Calculated properties

PBEsol gives Zn5SeTe4 (space group Imm2, #44) (remark: without LO-TO splitting) a highest phonon wavenumber at q = 0 (without LO–TO splitting) of 213 1/cm. r²SCAN predicts that Ir2Cu2Ni (space group R-3m, #166) (remark: without LO-TO splitting) has a highest phonon wavenumber at q = 0 (without LO–TO splitting) of 276 1/cm. HSE06 predicts that PdCuAsS (space group P4/nmm) (remark: without LO-TO splitting) has a highest phonon wavenumber at q = 0 (without LO–TO splitting) of 323 1/cm. HISS predicts that La4O (space group Pm-3m, #221) (-0.8% (110) biaxial strain) (remark: without LO-TO splitting) has a highest phonon wavenumber at q = 0 (without LO–TO splitting) of 242 1/cm. PBEsol gives RbAlPH (space group P6_3mc, #186) (-3% (0001) biaxial strain) (remark: without LO-TO splitting) a highest phonon wavenumber at q = 0 (without LO–TO splitting) of 1666 1/cm. SevenNet-0 (machine-learned potential) predicts that Cd3Hg2SeTe4 (space group R3m, #160) (-0.8% (10-10) biaxial strain) (remark: without LO-TO splitting) has a highest phonon wavenumber at q = 0 (without LO–TO splitting) of 148 1/cm. optB88-vdW predicts that SnSbSe3 (space group R-3, #148) (remark: without LO-TO splitting) has a highest phonon wavenumber at q = 0 (without LO–TO splitting) of 220 1/cm. HSE06+D3 gives SnCl3Br (space group Pmn21) (at 1.5 GPa) (remark: without LO-TO splitting) a highest phonon wavenumber at q = 0 (without LO–TO splitting) of 395 1/cm. PBEsol predicts that BaTeF6 (space group C2/m, #12) (remark: without LO-TO splitting) has a highest phonon wavenumber at q = 0 (without LO–TO splitting) of 539 1/cm. SOGGA11 gives LiCu2SbS4 (space group I-4, #82) (remark: without LO-TO splitting) a highest phonon wavenumber at q = 0 (without LO–TO splitting) of 432 1/cm. r²SCAN predicts that Cd3Mg2S4Se (space group R3m, #160) (remark: without LO-TO splitting) has a highest phonon wavenumber at q = 0 (without LO–TO splitting) of 374 1/cm. r²SCAN predicts that Au2AsPO8 (space group C2, #5) (+3.6% strain applied along the [010] axis) (remark: without LO-TO splitting) has a highest phonon wavenumber at q = 0 (without LO–TO splitting) of 1034 1/cm. PET-MAD-S 1.6 (machine-learned potential) predicts that BeCd2SSe2 (space group P3m1, #156) (remark: without LO-TO splitting) has a highest phonon wavenumber at q = 0 (without LO–TO splitting) of 365 1/cm. r²SCAN gives YNbN2 (space group P63/mmc) (+4.5% biaxial strain in the (0001) plane, other dimensions held) (remark: without LO-TO splitting) a highest phonon wavenumber at q = 0 (without LO–TO splitting) of 617 1/cm. PET-OMAD-S (machine-learned potential) predicts that CdBeSe2 (space group Cm, #8) (remark: without LO-TO splitting) has a highest phonon wavenumber at q = 0 (without LO–TO splitting) of 499 1/cm. r²SCAN gives Cs3RbN6Cl2 (space group P4) (remark: without LO-TO splitting) a highest phonon wavenumber at q = 0 (without LO–TO splitting) of 2107 1/cm. MEAM (force field) predicts that MoPt2 (space group Immm, #71) (-1% strain applied along the [010] axis) (remark: without LO-TO splitting) has a highest phonon wavenumber at q = 0 (without LO–TO splitting) of 212 1/cm. MACE-MPA-0 (machine-learned potential) predicts that Pb3PtS7Te (space group R3m) (on the lattice of Sn3PtS7Te) (remark: without LO-TO splitting) has a highest phonon wavenumber at q = 0 (without LO–TO splitting) of 306 1/cm. r²SCAN predicts that α-SnS (+2% (100) biaxial strain) (remark: without LO-TO splitting) has a highest phonon wavenumber at q = 0 (without LO–TO splitting) of 298 1/cm. r²SCAN gives KInSe2 (space group P-3m1, #164) (remark: without LO-TO splitting) a highest phonon wavenumber at q = 0 (without LO–TO splitting) of 197 1/cm. PBEsol gives A15 Ti3Pd (remark: without LO-TO splitting) a highest phonon wavenumber at q = 0 (without LO–TO splitting) of 294 1/cm. MACE-MPA-0 (machine-learned potential) predicts that Cd2InBiO6 (space group R3, #146) (remark: without LO-TO splitting) has a highest phonon wavenumber at q = 0 (without LO–TO splitting) of 584 1/cm. PET-OMat-S+D3(BJ) (machine-learned potential) gives LaTi2TaO8 (space group I-4m2, #119) (remark: without LO-TO splitting) a highest phonon wavenumber at q = 0 (without LO–TO splitting) of 858 1/cm. SevenNet-l3i5 (machine-learned potential) gives Sr4ZnCdP2As2 (space group Pm) (remark: without LO-TO splitting) a highest phonon wavenumber at q = 0 (without LO–TO splitting) of 327 1/cm. PBEsol gives TiRh2Al3 (space group P4/mmm) (remark: without LO-TO splitting) a highest phonon wavenumber at q = 0 (without LO–TO splitting) of 396 1/cm. PBEsol predicts that Mg3BeSeTe3 (space group Pmm2) (remark: without LO-TO splitting) has a highest phonon wavenumber at q = 0 (without LO–TO splitting) of 440 1/cm. PBEsol gives Zr6Cr3CuIr2 (space group Cmmm, #65) (remark: without LO-TO splitting) a highest phonon wavenumber at q = 0 (without LO–TO splitting) of 235 1/cm. In the lab, Si0.5Ge0.5 (diamond-type random alloy, Fd-3m) shows a highest zone-centre phonon of 490 cm⁻¹ (film, 300 K, Raman scattering). r²SCAN predicts that SiGe (space group Pmma, #51) (remark: without LO-TO splitting) has a highest phonon wavenumber at q = 0 (without LO–TO splitting) of 487 1/cm. r²SCAN gives Na2LiAg3C6 (space group R32, #155) (uniaxial [11-20] strain of +2.25%, laterally clamped) (remark: without LO-TO splitting) a highest phonon wavenumber at q = 0 (without LO–TO splitting) of 2010 1/cm. PBEsol gives Cu2HgPbS4 (space group I-42m, #121) (under an applied pressure of 1 GPa) (remark: without LO-TO splitting) a highest phonon wavenumber at q = 0 (without LO–TO splitting) of 299 1/cm. Experimentally, Ge3Si7 (alloy, Fd-3m) has a highest zone-centre phonon of 499 cm⁻¹ (film, Raman). GFN1-xTB (tight binding) predicts that Ge3Si7 (space group R3m, #160) (remark: without LO-TO splitting) has a highest phonon wavenumber at q = 0 (without LO–TO splitting) of 434 1/cm. MACE-MPA-0 (machine-learned potential) gives Zr2Ti2PbAs (space group I4mm, #107) (at the lattice parameters of Zr2Ti2PbSb) (remark: without LO-TO splitting) a highest phonon wavenumber at q = 0 (without LO–TO splitting) of 224 1/cm.